1. sodium lithium tantalum oxide (NaLiTa2O6) (space group Fm-3m, no. 225): PBE V/N 12.5 Å³ per atom
2. In3GaAlSb5 (space group Cm): PET-MAD-S 1.6+D3(BJ) (machine-learned potential) Debye temperature (elastic) 215.7 K
3. ThTi2O6 (thorium titanate) (space group C2/c, no. 15), -1% uniaxial strain parallel to [010]: r²SCAN electron effective mass m* 2.90 m_e
4. lead cadmium telluride (PbCd3Te4) (space group R3m, no. 160): PET-MAD-S 1.6 (machine-learned potential) formation enthalpy -0.50 eV atom⁻¹
5. SiGe3O8 (space group Pmm2): PBE formation enthalpy -1.82 eV atom⁻¹
6. GaP (gallium(III) phosphide): WC electron effective mass m* 0.32 m_e; vs measured: electron mass 0.34 m_e (300 K, optical)
7. Zn2SSe (space group P3m1, no. 156), ε_biax = -2.4% in the (0001) plane: HSE06@PBE calculated band gap 2.53 eV
8. Fe2CoPt2Ir3 (space group Pmm2), -3% biaxial strain in the (010) plane, other dimensions held: PBEsol calculated band gap 0.00 eV
9. NbSiC2 (space group P3m1, no. 156): PBE D(E) averaged from about 0.2 eV below to about 0.2 eV above E_F 0.382 states/eV per atom
10. Mg3SeTe2 (space group Imm2): PBEsol D_calc 3.659 g/cm³, average nearest-neighbor distance 2.648 Å, a 4.437 Å, length of lattice vector b 13.32 Å, lattice parameter c 6.251 Å, average distance from the Mg site to its 4 nearest neighbors 2.717 Å
11. CsNiCl3 (space group P63/mmc), +2.4% uniaxial strain along [0001], other dimensions held: PBEsol highest spin magnetic moment among all atomic sites 1.448 μB, energy relative to the unstrained structure 2.364 meV atom⁻¹, σ (uniaxial, tension positive) 1.287 GPa; vs measured: unstrained CsNiCl3 (P63/mmc): ordered moment 1.04 μB (for Ni, neutron scattering)
12. indium gallium aluminum nitride (In2Ga3AlN6) (space group P3m1, no. 156): PET-MAD-S 1.6 (machine-learned potential) V/N 12.6 Å³ per atom
13. Pt4Ge3Si3 (space group Pm, no. 6), under +4.5% shear between [100] and [001]: PBEsol average nearest-neighbor distance 2.430 Å, smallest first-neighbour distance of germanium 2.404 Å, longest Ge–X distance (X = first-shell neighbor) 2.866 Å
14. Mg4PCl5 (space group P-62m): optB88-vdW V/N 25.0 Å³ per atom
15. lead titanium tin oxide (Pb2TiSnO6) (space group Pmm2, no. 25): PBE hole effective mass (harmonic mean over directions) 0.573 m_e
16. CdZn4S3Se2 (space group R3m, no. 160): r2SCAN+D4 hole effective mass (harmonic mean over directions) 0.409 m_e
17. ScAsO4 (scandium arsenate) (space group I-4, no. 82), lattice parameters set to ScPO4 values: PBEsol ε_s 4.8
18. Ba2H3NO6 (space group P-62m, no. 189), +2% uniaxial strain parallel to [0001]: PBE+D3(BJ) electron effective mass m* 3.94 m_e
19. Ge3Si3N8 (space group Pm, no. 6), -0.75% uniaxial strain parallel to [100]: PET-OMAD-S+D3(BJ) (machine-learned potential) V/N 11.2 Å³ per atom
20. aluminum gallium oxide (AlGaO3) (space group R32, no. 155): HSE06@PBE calculated band gap 5.85 eV; vs measured: AlGaO3 (alloy, R-3c): band gap 6.45 eV (film, XPS energy-loss onset)
21. Mn3Co3S8 (space group R-3m), -1.2% biaxial strain in the (0001) plane: PBE net magnetization 0.42 μB per atom
22. cubic LaAlO3 (space group Pm-3m): PBEsol electron effective mass m* 0.52 m_e
23. Mo9Os4Co2 (space group Cmm2): PBE V/N 14.8 Å³ per atom
24. Cd2SSe (space group P3m1), at 2 GPa: PBEsol V/N 25.6 Å³ per atom
25. HfZr3Si2Ge2 (space group Pm, no. 6): PBEsol D(E) averaged from about 0.2 eV below to about 0.2 eV above E_F 0.216 states/eV per atom
26. Ca3Hf3Si2C2 (space group P-4m2, no. 115): PET-MAD-S 1.6 (machine-learned potential) frequency of the lowest Γ-point optical mode (negative values denote imaginary frequencies) 59.88 cm⁻¹
27. epsilon-Ag3Sn (space group Pmmn, no. 59), ε_biax = +2.4% in the (001) plane, all other strains zero: PBEsol calculated band gap 0.00 eV; vs measured: unstrained Ag3Sn (Pmmn): band gap 0 eV (a metal, no gap)
28. CaV2O6 (calcium metavanadate) (space group Fm-3m, no. 225): r²SCAN a 7.409 Å, D_calc 3.887 g/cm³, average nearest-neighbor distance 1.937 Å
29. Sr2RuNbO6 (space group I4/m), -3% biaxial strain in the (001) plane: PBE net magnetization 0.10 μB per atom
30. SbNb2VO10 (space group Pm): PBE formation enthalpy -2.17 eV atom⁻¹
31. intermetallic TiTaAl6 (space group Cmmm, no. 65), ε_biax = -3% in the (001) plane, all other strains zero: PBEsol D(E) averaged from about 0.2 eV below to about 0.2 eV above E_F 0.295 states/eV per atom, energy relative to the unstrained structure 32.45 meV atom⁻¹, average in-plane stress (tensile positive) -11.83 GPa
32. hafnium tungsten oxide (HfWO5) (space group Pmc21, no. 26): PBEsol V/N 19.2 Å³ per atom